Calculated properties

In experiments on MnF3 (monoclinic, C2/c), the ordered moment is 4 μB (for Mn, neutron diffraction).
Task: estimate the r²SCAN+U result for manganese(III) fluoride (P312, trigonal).
Answer: largest atomic moment 4.10 μB, magnetisation 0.98 T and lead of parallel spins over the best other order 31 meV per magnetic atom

Task: estimate the DFT-r2SCAN result for K2NiMnO4 (I-4, tetragonal).
Answer: largest atomic moment 2.65 μB, magnetisation 0.10 T and size of the spin polarisation at Fermi level 100 %

Measurements on ScFe2 (P63/mmc) find a net moment of 0.967 μB/atom (at 4.2 K, by magnetometry).
Task: estimate the DFT-r2SCAN result for ScFe2 (Fd-3m, cubic).
Answer: largest atomic moment 2.46 μB, magnetisation 0.89 T, size of the spin polarisation at Fermi level 30 % and lead of parallel spins over the best other order 151 meV per magnetic atom

Q: What does r²SCAN+rVV10 give for Bi4Fe6O15 (R3m, rhombohedral)?
A: The largest atomic moment is 3.48 μB, the magnetisation is 0.00 T and the lead of parallel spins over the best other order is -439.7 meV per magnetic atom.

Task: estimate the DFT-r2SCAN result for Chevrel-phase HgMo6Se8 (remark: the magnetic order is undecided).
Answer: largest atomic moment 0.16 μB, magnetisation 0.06 T, size of the spin polarisation at Fermi level 8 % and lead of parallel spins over the best other order 2 meV per magnetic atom

Task: estimate the DFT-r2SCAN result for Ni2FeS4 (Fd-3m, cubic).
Answer: largest atomic moment 3.18 μB, magnetisation 0.19 T, size of the spin polarisation at Fermi level 58 % and lead of parallel spins over the best other order 131 meV per magnetic atom

Q: What does DFT-r2SCAN give for SrCuSi2O6 (P-1, triclinic)?
A: The largest atomic moment is 0.68 μB, the magnetisation is 0.00 T and the lead of parallel spins over the best other order is -5 meV per magnetic atom.

In experiments on FeO (Fm-3m), the ordered moment is 4.03 μB (for Fe, for the composition Fe₀.₉₉O, at 8 K, by neutron diffraction, on a powder).
Task: estimate the r²SCAN+U result for iron(II) oxide (P4_2/m, tetragonal).
Answer: largest atomic moment 3.34 μB, magnetisation 0.00 T and lead of parallel spins over the best other order -60 meV per magnetic atom

Q: What does DFT-r2SCAN give for La2Mn2Si2N (C2/m, monoclinic)?
A: The largest atomic moment is 3.02 μB, the magnetisation is 0.00 T, the size of the spin polarisation at Fermi level is 0.0 % and the lead of parallel spins over the best other order is -138 meV per magnetic atom.

Q: What does DFT-r2SCAN give for TiMnCu2Sn2 (P3m1, trigonal)?
A: The largest atomic moment is 4.07 μB, the magnetisation is 0.52 T, the size of the spin polarisation at Fermi level is 30 % and the lead of parallel spins over the best other order is 31 meV per magnetic atom.

Q: What does DFT-r2SCAN give for Fe3TiTe4 (P-43m, cubic)?
A: The largest atomic moment is 3.14 μB, the magnetisation is 0.00 T and the lead of parallel spins over the best other order is -13 meV per magnetic atom.

Q: What does DFT-r2SCAN give for cobalt tetraboride (Pnnm, orthorhombic)?
A: The largest atomic moment is 0.94 μB, the magnetisation is 0.38 T, the size of the spin polarisation at Fermi level is 31 % and the lead of parallel spins over the best other order is 12 meV per magnetic atom.

Task: estimate the DFT-HSE06 result for Li3FeSe2I2 (P-4m2, tetragonal).
Answer: largest atomic moment 3.81 μB, magnetisation 0.00 T and lead of parallel spins over the best other order -272 meV per magnetic atom

Task: estimate the r²SCAN+rVV10 result for Gd3CNF2 (P-3m1).
Answer: largest atomic moment 6.94 μB, magnetisation 2.23 T and lead of parallel spins over the best other order 2 meV per magnetic atom

Task: estimate the r²SCAN+U result for Fe2OF3 (C2/m).
Answer: largest atomic moment 3.92 μB, magnetisation 0.17 T and lead of parallel spins over the best other order -123 meV per magnetic atom

Q: What does r²SCAN+rVV10 give for HfFeRu4Ge2 (P4/mmm)?
A: The largest atomic moment is 3.26 μB, the magnetisation is 0.43 T, the size of the spin polarisation at Fermi level is 71 % and the lead of parallel spins over the best other order is 80 meV per magnetic atom.

Task: estimate the DFT-r2SCAN result for EuNiAl4 (Pmma, orthorhombic).
Answer: largest atomic moment 6.77 μB, magnetisation 0.78 T, size of the spin polarisation at Fermi level 54 % and lead of parallel spins over the best other order 3 meV per magnetic atom

Task: estimate the DFT-r2SCAN result for Mn3CrO8 (P1, triclinic) (remark: the magnetic order is undecided).
Answer: largest atomic moment 2.54 μB, magnetisation 0.00 T and lead of parallel spins over the best other order -25 meV per magnetic atom

As measured, U3As4 (I-43d) has an ordered moment of 1.82 μB (Th3P4 type, for U, net moment along [111]) and a net moment of 0.793 μB/atom (at 4 K, from the magnetisation, on a single crystal).
Q: What does DFT-r2SCAN give for Th3P4-type U3As4 (I-43d, cubic)?
A: The largest atomic moment is 2.03 μB, the magnetisation is 0.44 T, the size of the spin polarisation at Fermi level is 100 % and the lead of parallel spins over the best other order is 27 meV per magnetic atom.

Q: What does DFT-r2SCAN give for UIrPtGaSi (P4/nmm, tetragonal)?
A: The largest atomic moment is 2.32 μB, the magnetisation is 0.00 T, the size of the spin polarisation at Fermi level is 0.0 % and the lead of parallel spins over the best other order is -49 meV per magnetic atom.

Q: What does DFT-r2SCAN give for RbCuFeF6 (P1, triclinic)?
A: The largest atomic moment is 3.95 μB, the magnetisation is 0.00 T and the lead of parallel spins over the best other order is -55 meV per magnetic atom.

Q: What does r²SCAN+rVV10 give for CuMgNi3O5 (C2/m, monoclinic)?
A: The largest atomic moment is 1.60 μB, the magnetisation is 0.00 T and the lead of parallel spins over the best other order is -150.9 meV per magnetic atom.

Task: estimate the r²SCAN+U result for CoMnF4 (Cm).
Answer: largest atomic moment 4.27 μB, magnetisation 0.00 T and lead of parallel spins over the best other order -14.3 meV per magnetic atom

Task: estimate the r²SCAN+U result for V2F5 (C2, monoclinic) (remark: the magnetic order is undecided).
Answer: largest atomic moment 1.96 μB, magnetisation 0.69 T, size of the spin polarisation at Fermi level 100 % and lead of parallel spins over the best other order 2.7 meV per magnetic atom